Simulation summary

Crystal & Symmetry & System & Functional & Remark & Result & experiment \\
\hline
TiPtAl$_{2}$ & Fm-3m & +1% uniaxial strain along [110], other dimensions held & AM05 & - & density of states N(E) averaged over approximately E$_{F}$ ± 0.2 eV 0.858 states/eV per atom; average Fermi velocity 2.468 10⁵ m/s; spin polarization near the Fermi level 45.44 %; maximum spin magnetic moment on a single atom 1.270 μB & - \\
NbWS4 & - & sheet & PW91+SOC & - & density of states N(E) averaged over approximately E$_{F}$ ± 0.2 eV 0.449 states/eV per atom & - \\
Co$_{3}$Pt$_{2}$Cu$_{3}$ & P4mm & -3% biaxial strain in the (001) plane, other dimensions held & DFT-LDA & - & density of states N(E) averaged over approximately E$_{F}$ ± 0.2 eV 0.850 states/eV per atom; spin polarization near the Fermi level -47.10 %; maximum spin magnetic moment on a single atom 1.538 μB & - \\
IrCuAl$_{2}$ & P4/mmm & -2% biaxial strain in the (100) plane & DFT (r2SCAN) & - & density of states N(E) averaged over approximately E$_{F}$ ± 0.2 eV 0.288 states/eV per atom & - \\
Si$_{2}$CGe & Cm & -2.4% biaxial strain in the (010) plane & AM05 & - & density of states N(E) averaged over approximately E$_{F}$ ± 0.2 eV 0.112 states/eV per atom & - \\
zinc-blende Sn$_{0.5}$Ge$_{0.5}$ & - & -1.5% biaxial strain in the (001) plane & RPBE & - & density of states N(E) averaged over approximately E$_{F}$ ± 0.2 eV 0.057 states/eV per atom; energy relative to the unstrained structure 3.169 meV/atom; half-trace of the in-plane stress tensor (compression negative) -1.132 GPa & - \\
Mo2N & P-31m & - & DFT-LDA & - & density of states N(E) averaged over approximately E$_{F}$ ± 0.2 eV 0.630 states/eV per atom & - \\
HgZnBiBr & P3m1 & - & DFT-LDA & - & density of states N(E) averaged over approximately E$_{F}$ ± 0.2 eV 0.193 states/eV per atom; average Fermi velocity 4.470 10⁵ m/s & - \\
NiPt & I41/amd & on the lattice of NiCu & LAK & - & density of states N(E) averaged over approximately E$_{F}$ ± 0.2 eV 0.787 states/eV per atom; average Fermi velocity 3.742 10⁵ m/s; spin polarization near the Fermi level -62.18 %; maximum spin magnetic moment on a single atom 0.830 μB & unstrained Ni0.5Pt0.5 (alloy, Fm-3m): ordered moment 0.28 μB (for Ni, magnetic diffuse neutron scattering) \\
Mo$_{3}$Ag & P2/m & - & DFT (r2SCAN) & - & density of states N(E) averaged over approximately E$_{F}$ ± 0.2 eV 0.728 states/eV per atom; average Fermi velocity 4.014 10⁵ m/s & - \\
PdNiGe & P6$_{3}$/mmc & - & DFT (PBE) & - & density of states N(E) averaged over approximately E$_{F}$ ± 0.2 eV 0.663 states/eV per atom & - \\
MnNiAl$_{2}$ & P4/mmm & - & DFT (PBEsol) & - & density of states N(E) averaged over approximately E$_{F}$ ± 0.2 eV 0.439 states/eV per atom; average Fermi velocity 4.534 10⁵ m/s; spin polarization near the Fermi level -28.09 %; maximum spin magnetic moment on a single atom 1.988 μB & - \\
HfPdTe$_{4}$ & P-3m1 & - & DFT-LDA & - & density of states N(E) averaged over approximately E$_{F}$ ± 0.2 eV 0.328 states/eV per atom & - \\
PbGe & P6$_{3}$mc & - & DFT (PBEsol) & - & density of states N(E) averaged over approximately E$_{F}$ ± 0.2 eV 0.164 states/eV per atom; Hill shear modulus 19.35 GPa; Young's modulus (Voigt–Reuss–Hill average) 50.33 GPa; elastic constant C$_{11}$ 68.87 GPa; elastic constant C$_{12}$ 29.28 GPa; elastic constant C$_{13}$ 26.44 GPa & - \\
NbOTe & Pmn21 & at 20 GPa & DFT (PBE) & - & density of states N(E) averaged over approximately E$_{F}$ ± 0.2 eV 0.529 states/eV per atom & - \\
LaO & Fm-3m & on the lattice of SmO & DFT (PBEsol) & - & density of states N(E) averaged over approximately E$_{F}$ ± 0.2 eV 0.439 states/eV per atom; average Fermi velocity 7.779 10⁵ m/s; Hill shear modulus 76.94 GPa; Young's modulus (Voigt–Reuss–Hill average) 205.3 GPa; elastic constant C$_{11}$ 415.9 GPa; elastic constant C$_{12}$ 101.2 GPa & - \\
AgCuAl$_{3}$ & Cm & +1.6% uniaxial strain along [100] & SCAN & - & density of states N(E) averaged over approximately E$_{F}$ ± 0.2 eV 0.315 states/eV per atom & - \\
TiSnTaTe$_{6}$ & - & atomically thin sheet & SCAN & - & density of states N(E) averaged over approximately E$_{F}$ ± 0.2 eV 0.349 states/eV per atom & - \\
YSb & P6$_{3}$/mmc & - & DFT-LDA & - & density of states N(E) averaged over approximately E$_{F}$ ± 0.2 eV 0.197 states/eV per atom; average Fermi velocity 4.926 10⁵ m/s & - \\
Ti$_{2}$InN MAX phase & - & - & DFT (PBEsol) & - & density of states N(E) averaged over approximately E$_{F}$ ± 0.2 eV 0.563 states/eV per atom & - \\
InC & Fm-3m & - & DFT (PBE) & - & density of states N(E) averaged over approximately E$_{F}$ ± 0.2 eV 0.515 states/eV per atom; average Fermi velocity 7.820 10⁵ m/s & - \\
MnFePd$_{6}$ & P4/mmm & - & BLYP & - & density of states N(E) averaged over approximately E$_{F}$ ± 0.2 eV 0.702 states/eV per atom; spin polarization near the Fermi level -20.95 %; maximum spin magnetic moment on a single atom 4.034 μB & - \\
alpha-Cr & - & - & optB88-vdW & doubtful & density of states N(E) averaged over approximately E$_{F}$ ± 0.2 eV 0.699 states/eV per atom; average Fermi velocity 5.359 10⁵ m/s; Hill shear modulus 137.3 GPa; Young's modulus (Voigt–Reuss–Hill average) 353.3 GPa; elastic constant C$_{11}$ 521.3 GPa; elastic constant C$_{12}$ 152.5 GPa & shear modulus 114.72 GPa (cubic, 298 K), Young's modulus 278.38 GPa (cubic, 298 K), C11 350 GPa (bcc, single crystal, 298 K), C12 67.8 GPa (bcc, single crystal, 298 K) \\
TaWSSe$_{3}$ & P3m1 & - & rVV10 & - & density of states N(E) averaged over approximately E$_{F}$ ± 0.2 eV 0.435 states/eV per atom & - \\